First-principles data

Crystal & Symmetry & Case & Theory & Remark & Result & measured \\
\hline
SnPb2TeO4Br2 & Amm2, orthorhombic & +2.4% (100) biaxial strain, out-of-plane dimension fixed & DFT (LDA) & - & calculated min. direct gap 1.539 eV & - \\
KTl2TaSe4 & I-42m, tetragonal & - & DFT (r2SCAN) & - & calculated min. direct gap 2.578 eV & - \\
C9H6FNO3S & P-1, triclinic & - & HSE12s & - & calculated min. direct gap 4.052 eV & - \\
CuPS3 & P42/mnm, tetragonal & - & N12-SX & - & calculated min. direct gap 2.532 eV & band gap 2.2 eV (298 K, UV-vis diffuse reflectance) \\
Sr2Sc2O5 & C2/m & - & DFT (LDA) & - & calculated min. direct gap 3.677 eV & - \\
CB4Cl6O & R3m, rhombohedral & - & CAM-B3LYP & - & calculated min. direct gap 8.646 eV & - \\
MoW3Se7Te & P3m1, trigonal & - & rev-vdW-DF2 & - & calculated min. direct gap 1.127 eV & - \\
ScIn3AlN5 & Imm2 & - & hybrid DFT (HSE06) & - & calculated min. direct gap 1.604 eV & - \\
Tl2O & - & atomically thin sheet & optB88-vdW & - & calculated min. direct gap 1.117 eV & - \\
Ge2Te5 & C2/m & +5.4% shear strain between [100] and [010] & hybrid DFT (HSE06) & - & calculated min. direct gap 0.758 eV; strain energy 3.549 meV atom⁻¹; shear stress τ 0.697 GPa & - \\
Ag6SnSO8 & I41/amd, tetragonal & - & hybrid DFT (HSE06) & - & calculated min. direct gap 0.527 eV & - \\
C28H14Cl2N4 & P-1 & - & HSE06+D3(BJ) & doubtful: the k-mesh, or the interpolation on it, may be too coarse & calculated min. direct gap 0.269 eV & - \\
BaIn2O4 & R-3m, rhombohedral & - & vdW-DF2 & - & calculated min. direct gap 0.883 eV & BaIn2O4 (monoclinic, P21/c): band gap 2.8 eV (powder, diffuse reflectance) \\
Cs2CdPH & P21/m, monoclinic & - & hybrid DFT (HSE06) & - & calculated min. direct gap 2.346 eV; hole conductivity effective mass (directional harmonic mean) 2.496 m_e; median optical transition energy E_med 4.700 eV & - \\
alpha-PbO2-type SnO2 & Pbcn & +2.4% uniaxial strain along [001], other dimensions held & rVV10 & - & calculated min. direct gap 1.104 eV & SnO2 (Pbcn): band gap 3.74 eV (film, optical transmission) \\
Sr4BaS5 & I4/mmm, tetragonal & - & DD-PBE0 & - & calculated min. direct gap 3.764 eV & - \\
Hg2Be3Se3Te2 & Cm, monoclinic & under uniaxial strain of +2% in the [010] direction, other dimensions fixed & GLLB-SC & - & calculated min. direct gap 1.259 eV & - \\
Ge3Si5 & Fmm2 & - & DFT (LDA) & - & calculated min. direct gap 0.591 eV & - \\
C5H5Br5 & P21/c, monoclinic & 4 GPa & rVV10 & - & calculated min. direct gap 3.092 eV & - \\
BiO2 & C2/c, monoclinic & -3% biaxial strain parallel to (100) & DFT (r2SCAN) & - & calculated min. direct gap 1.718 eV & unstrained BiO2 (C2/c): optical gap 2.0 eV (at an unstated temperature) \\
Pb3ZrTi2O9 & P4/mmm, tetragonal & - & DFT-PBEsol & - & calculated min. direct gap 1.592 eV & - \\
Zn3In2Se6 & R3, rhombohedral & uniaxially strained by +1.5% along [11-20] & HSE12 & - & calculated min. direct gap 2.196 eV & - \\
GeBiGaTe4 & - & sheet & hybrid DFT (HSE06) & - & calculated min. direct gap 0.743 eV & - \\
C2Cl2FNS & P212121, orthorhombic & +3.6% biaxial strain parallel to (001) & HSEsol & - & calculated min. direct gap 5.165 eV & - \\
MgTl2CdF6 & P4/mmm, tetragonal & 3 GPa & hybrid DFT (HSE06) & - & calculated min. direct gap 5.112 eV; hole conductivity effective mass (directional harmonic mean) 1.665 m_e & - \\
C9H5N & P-1 & +1.5% biaxial strain in the (001) plane, other dimensions held & LC-ωPBE & - & calculated min. direct gap 9.200 eV & - \\
Cu2HgZrS2Te2 & C2, monoclinic & uniaxially strained by -0.75% along [001] & hybrid DFT (HSE06) & - & calculated min. direct gap 1.147 eV; strain energy 0.163 meV atom⁻¹; uniaxial normal stress (compression negative) -0.213 GPa & - \\
MoW3S8 & Imm2, orthorhombic & under uniaxial strain of -1.5% in the [100] direction, other dimensions fixed & r2SCAN+rVV10 & - & calculated min. direct gap 1.687 eV & Mo0.25W0.75S2 (alloy, P63/mmc): optical gap 1.9 eV (1 layer, reflectance contrast at room temperature) \\
Cu6TaVTe8 & P-4m2 & +1% biaxial strain in the (110) plane & hybrid DFT (HSE06) & - & calculated min. direct gap 1.637 eV; hole conductivity effective mass (directional harmonic mean) 0.429 m_e; strain energy 0.598 meV atom⁻¹; mean in-plane stress (negative in compression) 0.567 GPa & - \\
C18H10Cl2Bi2 & P21/c, monoclinic & - & DD-r2SCANH & - & calculated min. direct gap 4.459 eV & - \\
Ge2Bi2Se5 & - & atomically thin sheet, biaxial in-plane strain ε = +0.5% & hybrid DFT (HSE06) & - & calculated min. direct gap 1.151 eV; hole conductivity effective mass (directional harmonic mean) 1.008 m_e; strain energy 0.368 meV atom⁻¹; avg. in-plane σ_2D (tension > 0) 0.830 N/m & - \\
Cs2Sb2TeSe3 & P1 & - & hybrid DFT (HSE06) & - & calculated min. direct gap 2.208 eV & - \\